| Formula | Space group | expt. | Method | ΔEf [eV/atom] |
|---|---|---|---|---|
| NaB12 | Fm-3m, no. 225 | - | GGA-PBE | 0.1 |
| LiCo3S4 | I-42m, no. 121 | - | r²SCAN | -0.6 |
| Sc2Mg7Ti2Ni3 | P4/mmm, no. 123 | - | GGA-PBE | -0.2 |
| CaMgTe2 | Pna2_1, no. 33 | - | GGA-PBE | -1.2 |
| CsPd2Sb2 | I4/mmm, no. 139 | - | r2SCAN+rVV10 | -0.5 |
| Tl3PS6 | C2, no. 5 | - | r²SCAN | -0.3 |
| HfBr2F | C2/m | - | r2SCAN+rVV10 | -2.3 |
| monoclinic TiO | - | formation enthalpy -542.6 kJ/mol (298 K, Kubaschewski thermochemical tables) | r²SCAN | -2.8 |
| YCuCdTe3 | R3m | - | r2SCAN+rVV10 | -0.8 |
| NaFeCuAs2 | I-4m2, no. 119 | - | r²SCAN | -0.3 |
| Li2ZrS3 | C2/m | - | r2SCAN+D3 | -1.8 |
| Rb2PdI5Br | P42_12, no. 90 | - | r2SCAN+rVV10 | -0.9 |
| K2C2O5 | C2, no. 5 | - | r²SCAN | -1.7 |
| Cs2PdAu2(CN)4 | P-1 | - | r2SCANh | 0.0 |
| Ba2MnReO6 | R-3m, no. 166 | - | r2SCAN+U | -2.5 |
| NbCo2Zn | Fm-3m, no. 225 | - | r2SCAN+rVV10 | -0.2 |